tetragonal GaInTi2 (No. 123), Ti-site Hf, 1 in 16 by PBEsol => substitution energy 0.13 eV
monoclinic LaKSiS4 (No. 4), K-site Sr, 1 in 4 by r2SCAN => substitution energy 0.12 eV
monoclinic Sn3GeSe4 (No. 6) by optB86b-vdW => calculated widest band gap in the vicinity of the Fermi level 0.568 eV, calculated E_LUMO − E_HOMO 0.568 eV
gamma-MoC (P-6m2), Li substituting for Mo, 1 in 18 by rMS-RPBEl (remark: doubtful: it includes the strain energy of another functional's geometry) => substitution energy 3.89 eV
cubic In3AlN4 (No. 221) by r2SCAN (remark: doubtful: the cell and its end members may not have kept one structure) => excess enthalpy over a mechanical mixture of Fm-3m InN and Fm-3m AlN 209.4 meV per atom
hexagonal Al3Ni2La (No. 191), La-site Y, 1 in 9 by TM => density of states within about 0.4 eV of the Fermi energy 0.643 states/eV per atom
tetragonal BaPbCa2SbBiS (No. 107) by r2SCAN => conduction-band effective mass 0.33 mₑ
(11-20) trigonal Zn2SrP2 surface (No. 164), 8.1 Å film by r2SCAN => IP 4.00 eV; vs observed: Zn2SrP2 (P-3m1): ionisation energy 5 eV (powder, photoelectron yield spectroscopy)
(101) tetragonal RhNb2 surface (No. 140), 10.0 Å film by r2SCAN+SOC => density of states within about 0.2 eV of the Fermi energy 1.073 states/eV per atom
monoclinic Sc3NO3 (No. 11), O-site H (site 3 of 3), 1 in 12 by HSE06 (remark: doubtful: it includes the strain energy of another functional's geometry) => substitution energy 5.69 eV
trigonal ZrScSi (No. 157), Si-site Ge (next to 6 Sc and 3 Zr), 1 in 18 by LDA => density of states within about 0.4 eV of the Fermi energy 1.107 states/eV per atom
IrLa2Ge, (100)-oriented slab, about 11 Å thick (on the ordered crystal's own axes), with Y for the outermost La by PBEsol => WF 3.44 eV
monoclinic Al8NbTi3 (No. 8) by PBEsol => V/N 15.6 A^3/atom
Al3B3As4Sb2 (P3m1), Zn substituting for Al (site 3 of 3), 8.33% Zn by PBEsol => a 3.770 angstrom, c 19.21 angstrom, ⟨dNN⟩ (dopant site, 4-fold coordination) 2.368 angstrom, volume change per atom -0.110 %
tetragonal Pd4Rh2La2B (No. 123), Pd-site Pt (13-fold site), 1 in 16 by PBEsol => substitution energy -0.15 eV
orthorhombic RhIr4Y2B4 (No. 69) by HSE06 => ΔHf -0.91 eV/atom
monoclinic SnLa4SbSe2 (No. 10), neutral La monovacancy (next to 1 Sb, 3 Se and 2 Sn), 32-atom cell by HSE06 => density of states within about 0.4 eV of the Fermi energy 0.269 states/eV per atom
rhombohedral Ni3PtO6 (No. 146), neutral Pt-on-Ni antisite (site 1 of 3), 40-atom cell by r2SCAN => average outward movement of the atoms coordinating the defect site 0.092 angstrom, largest displacement of a host atom 0.112 angstrom
SrCu3 (P63/mmc), (10-10) surface, 10.8 Å film by r2SCAN => average nearest-neighbor distance 2.562 angstrom, slab thickness between the outermost nuclei 9.418 angstrom, closest atom–atom distance 2.401 angstrom
orthorhombic NiFeCoO4 (No. 74), neutral O monovacancy (next to 1 Co, 1 Fe and 2 Ni), 28-atom cell by HSE06 => calculated widest band gap in the vicinity of the Fermi level 1.633 eV, calculated E_LUMO − E_HOMO 1.633 eV, M_tot per cell 28 μ_B, maximum site-projected spin moment 3.967 μ_B
monoclinic lanthanum tantalate, Ta-site W, 1 in 4 by HSE06 => calculated widest band gap in the vicinity of the Fermi level 2.930 eV, calculated E_LUMO − E_HOMO 1.061 eV, M_tot per cell 1 μ_B, maximum site-projected spin moment 0.728 μ_B
tetragonal AuPtSr2N (No. 123), neutral Au-on-Sr antisite, 30-atom cell by SCAN+rVV10 => density of states within about 0.4 eV of the Fermi energy 0.379 states/eV per atom
(010) monoclinic In2HgCu2S5 surface (No. 8), 7.9 Å film by MACE-MPA-0 (machine-learned potential) => surface formation energy 0.35 J/m^2
orthorhombic Al3Cu2CoZrHf2 (No. 38) by MACE-MPA-0 (machine-learned potential) => V/N 16.1 A^3/atom
tetragonal cadmium diarsenide (No. 98), Cd-site Ta, 1 in 8 by LDA => M_tot per cell 1.056 μ_B, maximum site-projected spin moment 0.785 μ_B
BaSrAl4 (F-43m), La substituting for Sr, 1 in 4 by HSE06 => density of states within about 0.4 eV of the Fermi energy 0.425 states/eV per atom
tetragonal Ag2Co4NbTi (No. 115) by r2SCAN (remark: doubtful) => a 3.708 angstrom, c 7.837 angstrom
Rh2O3(II)-type aluminum oxide, Al-site vanadium, 1 in 16 by HSE06 (remark: doubtful: two programs disagree under PBEsol) => maximum site-projected spin moment 1.614 μ_B
(001) monoclinic In2Mg surface (No. 15), 13.7 Å film by HSE06 => density of states within about 0.2 eV of the Fermi energy 0.380 states/eV per atom
(110) tetragonal Co5GeSi4 surface (No. 83), 13.6 Å film by BEEF-vdW => density of states within about 0.2 eV of the Fermi energy 0.453 states/eV per atom
(110) tetragonal ZnW2Ti3 surface (No. 123), 4.5 Å film by r2SCAN+SOC => calculated E_gap 0.00 eV
(110) tetragonal IrTa surface (No. 123), 10.1 Å film by optB86b-vdW => density of states within about 0.2 eV of the Fermi energy 1.044 states/eV per atom